Simulation summary

| Crystal | Space group | System | experiment | Method | Remark | Result |
|---|---|---|---|---|---|---|
| calcium zirconium selenide (Ca6ZrSe8) | No. 225 | (001) biaxial strain, ε = -2.25% | - | PET-MAD-S 1.6 (machine-learned potential) | - | total energy per atom referenced to zero strain 10.02 meV atom⁻¹; average in-plane normal stress (+ tensile, − compressive) -2.762 GPa |
| CaSnO3 | Cmcm | - | CaSnO3 (Pm-3m): volume = 10.97 Å³/atom (diffraction) | MACE-MPA-0 (machine-learned potential) | - | V/N 12.6 Å^3/atom |
| TaHf2Se4Te2 | No. 156 | under uniaxial strain of +0.5% in the [1-100] direction | - | vdW-DF-cx | - | density of states within about 0.2 eV of the Fermi energy 0.378 states/eV per atom |
| Zn2La2AsSbO2 | No. 99 | (001) biaxial strain, ε = +1.6% | - | GAM | - | computed Eg 0.26 eV |
| Cu2MgSiS4 | No. 121 | (001) biaxial strain, ε = +0.75% | unstrained Cu2MgSiS4 (Pmn21): volume = 18.83 Å³/atom (293 K, diffraction) | LDA | - | V/N 17.9 Å^3/atom |
| lutetium sulfide (Lu2S3) | No. 15 | - | - | r2SCAN+D3(BJ) | - | V/N 23.5 Å^3/atom |
| rhodium aluminum chloride (RhAlCl6) | No. 5 | - | - | mBEEF | doubtful: it includes the strain energy of another functional's geometry | E_f -1.32 eV per atom |
| yttrium oxide (Y2O3) | No. 60 | at 10 GPa | Y2O3 (bixbyite, Ia-3) at ambient pressure: density = 5.06 g/cm³ (single crystal) | r2SCAN | - | cell length a 8.152 Å; unit-cell edge length b 5.662 Å; c lattice constant 5.772 Å; mass per unit volume 5.630 g cm⁻³; avg. NN distance rNN 2.199 Å; minimum distance from Y to its nearest neighbors 2.197 Å |
| calcium antimonide (Ca3Sb2) | No. 164 | - | - | B3LYP | - | computed smallest direct gap 2.062 eV |
| Ga5PBi2Sb2 | No. 160 | - | - | PBEsol | without LO-TO splitting | highest-frequency Γ mode without LO–TO splitting 330 cm⁻¹ |
| ordered Ga0.25Al0.75N | No. 215 | (001) biaxial strain, ε = +0.75% | Ga0.25Al0.75N (alloy, P63mc): band gap = 5.2 eV (film, doped, 295 K, photoluminescence) | r2SCAN | - | computed Eg 3.91 eV |
| AlCuSiSe4 | No. 82 | - | - | PET-MAD-S 1.6 (machine-learned potential) | - | K0 45 GPa |
| Ta2K3AsO9 | No. 164 | - | - | MACE-MPA-0 (machine-learned potential) | - | V/N 12.2 Å^3/atom |
| titanium iridium silicide (TiIrSi2) | No. 31 | - | - | r2SCAN-L | doubtful: it includes the strain energy of another functional's geometry | E_f -0.50 eV per atom |
| Nb2Ta intermetallic | No. 12 | under uniaxial strain of +1% in the [100] direction | - | HSE06 | - | lowest optical phonon frequency at Γ (imaginary shown as negative) 137.8 cm⁻¹ |
| GaAgSSe | No. 24 | - | GaAgSSe (alloy, I-42d): band gap = 2.33 eV (nanostructure, UV-vis absorption edge extrapolation) | HSE06 | - | computed Eg 1.87 eV |